Computed values

NaSb4I12Br7Cl24 (P1) by DFT (r2SCAN) => electronic permittivity by r2SCAN 4.54
tetragonal MoTi7N8 (P4/mmm, #123) by DFT (r2SCAN) => formation energy -1.72 eV per atom
Zr3O3N2 (Cmc21) by DFT (r2SCAN) => density 5.09 g/cm³, energy above competing phases -12 meV/atom, cohesive energy 7.31 eV/atom
triclinic Al17Sc2Ca47 (P1, #1) by DFT (r2SCAN) => density 1.89 g/cm³, energy above competing phases 38 meV/atom, cohesive energy 2.68 eV/atom, states at Fermi level 0.41 per eV per atom
orthorhombic Y3KS5 (Cmcm, #63) by r2SCAN+rVV10 => density 3.46 g/cm³, energy above competing phases 54 meV/atom, cohesive energy 5.53 eV/atom
tetragonal TaSiAs (P4/nmm, #129) by r2SCAN+rVV10 => net magnetic moment 0.00 μB per atom
Rb2GdScO4 (P2/m) by an estimate of Ce³⁺'s light (PBEsol ΔSCF and a learned potential's force constants) => estimated Stokes shift of Ce³⁺ 0.24 eV, estimated width of each of Ce³⁺'s two emission bands at 300 K 215 meV
trigonal Ga2SbAsSe2 (P3m1, #156) by DFT (r2SCAN) => shear modulus 12 GPa, Young's modulus 31 GPa
hexagonal Si3N4 (trisilicon tetranitride) (P6_3/m, #176) by hybrid DFT (HSE06) => calculated least direct gap 5.55 eV [experiment: Si3N4 (cubic spinel, Fd-3m): band gap 4.8 eV (powder, soft X-ray absorption and emission spectroscopy)]
cubic Ca4LiB3N6 (Im-3m, #229) by an estimate of Ce³⁺'s light (r2SCAN+U ΔSCF and a learned potential's force constants) => estimated Stokes shift of Ce³⁺ 0.32 eV, estimated width of each of Ce³⁺'s two emission bands at 300 K 245 meV
MgBe4Se5 (I-4) by hybrid DFT (HSE06) => calculated least direct gap 4.07 eV, calculated band gap with spin-orbit coupling 3.49 eV
hexagonal TaO2F (tantalum dioxide fluoride) (P6/mmm, #191) by DFT (r2SCAN) => mean surface energy of the equilibrium shape 0.48 J/m², share of the equilibrium shape on its main form of face 83 %, flatness of the equilibrium shape 1, elongation of the equilibrium shape 3.59, sphericity of the equilibrium shape 0.77, formation energy of a 5 nm particle -3.161 eV per atom
rhombohedral Cs10Si4Te3 (R3m, #160) by r2SCAN+rVV10 => density 3.87 g/cm³, energy above competing phases 32 meV/atom, cohesive energy 2.76 eV/atom
cubic Sn7Co16Fe8P (Fm-3m, #225) by DFT (r2SCAN) => density 9.00 g/cm³, energy above competing phases 85 meV/atom, cohesive energy 4.42 eV/atom, states at Fermi level 0.15 per eV per atom
cubic Al2Sc6N (Fm-3m, #225) by DFT (r2SCAN) => bulk modulus 83 GPa
Sc3Zr3Ni2 (Amm2), species: H2 O2 by DFT (r2SCAN) => energy given off on taking up H2 2.25 eV per molecule, mass that the first step takes up as H2 0.34 %, energy given off on taking up O2 12.86 eV per molecule, mass that the first step takes up as O2 4.0 %
rhombohedral WCu3AsSe3 (R3m, #160) by DFT (r2SCAN) => net magnetic moment 0.00 μB per atom
rhombohedral HfPaC2 (R-3m, #166) by DFT (r2SCAN) => density 12.41 g/cm³, energy above competing phases 47 meV/atom, cohesive energy 7.78 eV/atom, states at Fermi level 0.43 per eV per atom
monoclinic PdGeSb(001) surface (P2_1/c, #14), sites: 2 by RPA, on RPBE's structures => adsorption energy of H in the RPA 0.16 eV, adsorption energy of CO in the RPA -0.28 eV, adsorption energy of H less that of CO in the RPA 0.44 eV
monoclinic BaCsSiTe3 (C2/m, #12) by the study of doping limits (r2SCAN, against HSE06's band edges) => p-type doping limit above the valence-band top 1.14 eV, n-type doping limit below the conduction-band bottom 0.99 eV, lower doping limit 0.99 eV
orthorhombic La2KTe3 (Immm, #71) by r2SCAN+rVV10 => net magnetic moment 0.00 μB per atom
monoclinic Au2Mn3MgTe12 (Pm, #6) by DFT (r2SCAN) => density 6.67 g/cm³, energy above competing phases 25 meV/atom, cohesive energy 2.85 eV/atom, states at Fermi level 0.23 per eV per atom
Nowotny phase Mo5Si3C, face: (0 0 1) by r2SCAN, with faces that a learned potential relaxed and DFT didn't => formation energy of a 5 nm particle, from slabs that a learned potential relaxed and DFT didn't -0.038 eV per atom
rhombohedral MnNi3O6 (R3, #146) by r2SCAN+U => bulk modulus 211 GPa
Sc2PtIn (Fm-3m) by DFT (r2SCAN) => volume 19.8 Å³ per atom
β-MgPd3 (Pm-3m), neutral Mg vacancy, Mg-rich by DFT (r2SCAN) => formation energy 3.08 eV
trigonal Ag5Cl (P-3m1, #164) by DFT (r2SCAN) => density 8.78 g/cm³, energy above competing phases 144 meV/atom, cohesive energy 2.68 eV/atom, states at Fermi level 0.22 per eV per atom
LaHfNbO6 (Pna21) by hybrid DFT (HSE06) => calculated band gap 5.25 eV
tetragonal CuSbP2 (I-42d, #122) by r2SCAN+rVV10 => density 4.89 g/cm³, energy above competing phases 173 meV/atom, cohesive energy 3.46 eV/atom, states at Fermi level 0.02 per eV per atom
monoclinic PbZrO3 (lead(II) zirconate) (P2_1/c, #14) by hybrid DFT (HSE06) => calculated least direct gap 3.81 eV, calculated band gap with spin-orbit coupling 3.67 eV
tetragonal Li3PO4 (lithium orthophosphate) (I-42m, #121) by DFT (r2SCAN) => volume 9.6 Å³ per atom [experiment: Li3PO4 (Pnma): volume 9.93 Å³/atom (diffraction)]
triclinic NaNd3CuHfS4O28Te4 (P1, #1) by r2SCAN+U => shear modulus 29 GPa, Young's modulus 73 GPa